When Zr2SnN [R3m] is calculated with DFT-PBEsol, the lowest optical phonon at the zone centre (negative if imaginary) is 88.13 cm⁻¹, the resistivity from phonons at 300 K (in the basal plane) is 12.67 μΩ cm, the resistivity from phonons at 300 K (along c) is 40.29 μΩ cm, the electron-phonon coupling constant λ is 0.397 and the electrons' mean free path at 300 K is 8.080 nm.
We ran TM on HfRuPdGa [I-4m2] and found that its formation energy is -0.70 eV/atom.
We ran PET-OMat-S (machine-learned potential) on ZnRu$_{2}$W [No. 225] and found that its lowest optical phonon at the zone centre (negative if imaginary) is 127.2 cm⁻¹.
We ran HISS on AlRuMo$_{4}$N$_{2}$ [No. 187] (lattice fixed to that of Ti$_{4}$RuAlN$_{2}$) and found that its density of states within about 0.2 eV of the Fermi level is 0.808 states/eV per atom.
We ran vdW-DF-C09 on AlCuNiTi [No. 216] and found that its volume is 12.8 Å³/atom.
When TaNi5 [C2/m] is calculated with DFT-PBEsol, the lowest optical phonon at the zone centre (negative if imaginary) is 147.8 cm⁻¹.
We ran GW (G0W0 from r²SCAN) on SnSi$_{2}$ [No. 119] (under biaxial strain of +2% in the (001) plane, other dimensions fixed) and found that its calculated smallest direct gap is 0.810 eV.
We ran hybrid DFT (HSE06) on Mg$_{4}$KSb$_{3}$ [No. 166] (under biaxial strain of +3% in the (0001) plane, other dimensions fixed) and found that its calculated band gap is 1.09 eV.
When Lu2Pd2Si [Immm] is calculated with r²SCAN+SOC, the formation energy is -0.90 eV/atom.
When RbNbO3 [R3m] is calculated with PET-MAD-S 1.6 (machine-learned potential), the volume is 13.8 Å³/atom. Measurements on RbNbO3 (P-1) find a volume of 17.24 Å³/atom (diffraction).
We ran DFT-PBEsol on InK$_{2}$Cl$_{5}$ [No. 5] and found that its volume is 34.2 Å³/atom.
When CdBaOSe [No. 186] is calculated with r²SCAN+D4, the static dielectric constant is 10.9.
We ran r²SCAN+D3(BJ) on CTe2 [R-3c] and found that its calculated band gap is 1.17 eV.
We ran DFT (r2SCAN) on GaScLi$_{2}$S$_{4}$ [No. 82] and found that its electron effective mass is 0.82 m_e.
We ran PET-OMat-S (machine-learned potential) on Fe$_{5}$HfS$_{6}$ [No. 162] (remark: not the ground state; doubtful: the cell and its end members may not have kept one structure) and found that its energy of mixing from HfS and FeS in the P63/mmc structure is -9.286 meV/atom.
We ran DFT (r2SCAN) on CuAgLa$_{2}$ [No. 38] (remark: without LO-TO splitting) and found that its highest zone-center phonon is 127 cm-1.
When MgSc2GeO6 [R3] is calculated with B3PW91, the calculated band gap is 6.51 eV.
We ran DFT (r2SCAN) on ordered Mg$_{0.5}$Zn$_{0.5}$S [No. 122] (+1% [110] uniaxial strain) and found that its lowest optical phonon at the zone centre (negative if imaginary) is 103.6 cm⁻¹.
We ran rVV10 on NbSTe [P3m1] and found that its density of states within about 0.2 eV of the Fermi level is 0.848 states/eV per atom.
We ran PET-OMAD-S (machine-learned potential) on CdPb$_{3}$S$_{4}$ [No. 12] and found that its volume is 24.1 Å³/atom.
When gamma AlTi is calculated with r²SCAN+rVV10 (remark: doubtful: it includes the strain energy of another functional's geometry), the formation energy is -0.45 eV/atom. As measured, it has a formation enthalpy of -72.7 kJ/mol.
When Cu$_{3}$PS$_{4}$ [No. 31] (-1.5% (010) biaxial strain) is calculated with DFT (LDA), the volume is 16.1 Å³/atom. As measured, unstrained Cu3PS4 (Pmn21) has a volume of 17.52 Å³/atom (diffraction).
When Pd$_{2}$AuMg [No. 123] is calculated with DFT (r2SCAN) (remark: doubtful), the lattice constant c is 3.839 Å.
When ordered Ge$_{0.25}$Si$_{0.75}$O$_{2}$ [No. 65] is calculated with DFT-PBEsol, the elastic Debye temperature is 1023 K.
When AlPdMg$_{5}$ [No. 123] is calculated with hybrid DFT (HSE06), the calculated band gap is 0.00 eV.
We ran hybrid DFT (HSE06) on wolframite-type VInO$_{4}$ [No. 13] (-1.5% (001) biaxial strain) and found that its calculated smallest direct gap is 3.031 eV.
We ran BEEF-vdW on Sn$_{2}$Hf [No. 139] and found that its density of states within about 0.2 eV of the Fermi level is 0.885 states/eV per atom, its mean Fermi velocity is 5.054 10⁵ m/s, its Drude plasma energy (mean over directions) is 5.817 eV, its Drude plasma energy (in the basal plane) is 5.879 eV, its Drude plasma energy (along c) is 5.693 eV and its resistivity times mean free path, ρλ (mean over directions) is 9.598 10⁻¹⁶ Ω m².
When Zn$_{3}$VNb$_{2}$Ti$_{6}$ [No. 65] is calculated with HISS, the calculated band gap is 0.00 eV.
We ran SevenNet-l3i5 (machine-learned potential) on Ni$_{2}$RhNb [No. 123] and found that its lowest optical phonon at the zone centre (negative if imaginary) is 103.2 cm⁻¹.
When ordered Ga$_{0.6}$In$_{0.4}$As$_{0.8}$Sb$_{0.2}$ [No. 160] is calculated with DFT-PBEsol, the shear modulus (Hill average) is 28.51 GPa, the Young's modulus (Hill average) is 73.36 GPa, the elastic constant C11 is 95.97 GPa, the elastic constant C12 is 39.43 GPa, the elastic constant C13 is 32.67 GPa and the elastic constant C33 is 114.8 GPa.
When Ag$_{2}$MgSiS$_{4}$ [No. 121] (lattice fixed to that of MgAg$_{2}$GeS$_{4}$) is calculated with hybrid DFT (HSE06), the calculated smallest direct gap is 2.642 eV.
When CdTe is calculated with DD-r²SCANH, the calculated band gap is 1.83 eV. Experimentally, it has a band gap of 1.5 eV (sphalerite, at Γ).